Simulation summary

- ordered Hg0.25Zn0.75Se0.5Te0.5 [No. 160], As substitutional on Se (As_Se) (next to 1 Hg and 3 Zn), dopant: As, 25%: r²SCAN lattice constant a 4.180 Å, length of lattice vector c 42.67 Å, average distance from the dopant site to its 4 nearest neighbors 2.491 Å, atomic volume change ΔΩ/Ω0 -1.179 %
- Nb8Mn [I4/mmm], (100) surface, 19.3 Å film: PET-OMat-S (machine-learned potential) specific surface energy 2.20 J m⁻²
- LaNbMnGe2 [No. 119]: BEEF-vdW net magnetization 0.42 μB/atom
- LiGaPb2O6 [P-31m], (10-10) surface, 14.0 Å film: MACE-MPA-0 (machine-learned potential) specific surface energy 0.98 J m⁻²
- Y4Zn3Al [No. 47], neutral C at an interstitial site (C_i), 32-site supercell: GGA-PBEsol near-Fermi-level density of states (DOS, window half-width ≈ 0.4 eV) 0.788 states/eV per atom
- (1 1 0) Fr2Se3 surface [No. 36], slab thickness = 19.5 Å: HISS computed band gap 2.25 eV
- NbIr, slab model of the (001) surface, ≈10 Å thick, Nb → Ta substitution at the outermost Nb sites: r²SCAN near-Fermi-level density of states (DOS, window half-width ≈ 0.2 eV) 0.681 states/eV per atom
- 1T-vanadium(IV) selenide [No. 164], Br substitutional on Se (Br_Se), substitution level 1/18: HSE06+D3(BJ) (remark: doubtful) total magnetic moment per cell 4.034 μB, maximum local spin moment 1.614 μB
- Hf2Ni2Zn3 [C2/m], (100) surface, 12.3 Å film: GGA-PBEsol specific surface energy 2.14 J m⁻²
- KCu2TaSe4 [No. 6], neutral Cu-on-Ta antisite defect (Cu_Ta), vs. pure elements, 32 atoms/cell: WC (remark: doubtful: it includes the strain energy of another functional's geometry) formation energy E_f 4.34 eV
- Cs4Li3AgTi2Te8 [No. 5]: PET-MAD-S 1.6 (machine-learned potential) enthalpy of formation -1.14 eV atom⁻¹
- Rb4Hg2O [C2/m]: r²SCAN (remark: doubtful) near-Fermi-level density of states (DOS, window half-width ≈ 0.2 eV) 0.286 states/eV per atom
- TaC [I4/mmm], P substituting for C, under -1.6% of biaxial strain in the (001) plane, 1 in 16: GGA-PBEsol (remark: doubtful) energy of substitution 2.60 eV
- magnesium indium selenide (MgIn2Se4) [No. 227], neutral In-on-Mg antisite defect (In_Mg), 28-site supercell: r²SCAN computed widest DOS gap near the Fermi level EF 0.985 eV, computed energy gap between occupied and unoccupied states 0.000 eV
- yttrium disulfide (YS2) [No. 12], (0 1 0) surface, slab thickness = 8.5 Å: HSE06 computed band gap 2.84 eV
- MgZnCdSe2Te [No. 36]: r²SCAN atomic volume 27.8 Å3/atom
- Ag2GeS3 [No. 8]: SCAN+rVV10 computed widest DOS gap near the Fermi level EF 0.795 eV, computed energy gap between occupied and unoccupied states 0.795 eV [experiment: Ag2GeS3 (Cmc21): band gap 1.98 eV (optical absorption edge)]
- ordered Hg0.4Zn0.6Se [No. 8], neutral Se-on-Hg antisite defect (Se_Hg) (site 2 of 2), 30-site supercell: HSE06 computed widest DOS gap near the Fermi level EF 1.282 eV, computed energy gap between occupied and unoccupied states 1.282 eV
- (1 1 0) CoVO4 surface [No. 63], slab thickness = 13.5 Å: HSE06 computed band gap 1.92 eV
- SiC [P3m1], Zn substituting for Si (site 4 of 5), 1 in 20: HSE06 (remark: doubtful) computed widest DOS gap near the Fermi level EF 1.314 eV, total magnetic moment per cell 0.500 μB, maximum local spin moment 0.089 μB [experiment: undoped SiC (phase not stated): band gap 2.9 eV]
- Pt2Bi3Te [No. 147], Pd substitutional on Pt (Pd_Pt) (next to 6 Bi), substitution level 1/12: GGA-PBEsol energy of substitution 0.15 eV
- Pd5CuIn2 [No. 55], neutral Pd vacancy (V_Pd) (site 3 of 3), vs. pure elements, 32 atoms/cell: HSE06 (remark: doubtful: it includes the strain energy of another functional's geometry) formation energy E_f 1.58 eV
- ordered Mg0.8Zn0.2Y [No. 123]: SevenNet-0 (machine-learned potential) atomic volume 26.5 Å3/atom
- Hf3Ta2S2Se8 [No. 8], two-dimensional crystal, N = 2 layers: r2SCAN+D3(BJ) WF 5.32 eV